Crystal; Symmetry; Case; Functional; Remark; Result; experimental value
hexagonal KZnSb; No. 187; +4.5% biaxial strain in the (0001) plane; PBE0; -; calculated smallest direct gap 1.593 eV; -
tetragonal Ti₂VC₃; No. 139; -; r²SCAN; doubtful: it includes the strain energy of another functional's geometry; formation energy -0.9 eV per atom; -
tetragonal MoAg; No. 129; on the lattice of ZrAg; GGA-PBEsol; -; "resistivity times mean free path, ρλ (in the basal plane) 9.327 10⁻¹⁶ Ω m²; resistivity times mean free path, ρλ (along c) 11.52 10⁻¹⁶ Ω m²"; -
tetragonal zirconium silicon telluride; No. 129; -; GGA-PBEsol; -; "density 6.557 g/cm³; mean distance to the nearest neighbour 2.770 Å; lattice constant a 3.694 Å; lattice constant c 9.164 Å; mean distance from the Te site to its 5 nearest neighbours 3.032 Å"; density 6.309 g/cm³ (tetragonal, X-ray density from lattice parameters), a = 3.7, c = 9.51 Å
tetragonal MoTaCN; No. 123; -; GGA-PBEsol; -; "density 12.13 g/cm³; mean distance to the nearest neighbour 2.167 Å; lattice constant a 3.064 Å; lattice constant c 4.417 Å; mean distance from the Mo site to its 6 nearest neighbours 2.181 Å"; -
zincite (zinc oxide); -; -; GGA-PBE; -; calculated band gap 0.8 eV; band gap 3.37 eV (wurtzite, bulk)
trigonal SrMg₂Sb₂; No. 164; -; PET-OMAD-S (machine-learned potential); -; "shear modulus (Hill average) 25.41 GPa; Young's modulus (Hill average) 62.44 GPa; elastic constant C11 74.70 GPa; elastic constant C12 25.29 GPa; elastic constant C13 21.62 GPa; elastic constant C33 61.13 GPa"; -
B2 TiRu; -; -; GGA-PBEsol; -; resistivity at 300 K 5 μΩ cm; -
hexagonal diamond silicon; -; at 4 GPa; HSE06@PBE; -; calculated band gap 0.9 eV; Si (4-layer polytype, P63/mmc) at ambient pressure: band gap 1.2 eV (optical transmission)
C; R-3m; -1.2% biaxial strain in the (0001) plane; GFN1-xTB (tight binding); -; volume 8 Å³ per atom; unstrained C (Fd-3m): volume 5.67 Å³/atom (diffraction)
hexagonal HfTaN₂; No. 187; -; GGA-PBE; doubtful; mean Fermi velocity 4.777 10⁵ m/s; -
trigonal PdAuSiSb; No. 156; -; PET-OMAD-S (machine-learned potential); -; volume 19 Å³ per atom; -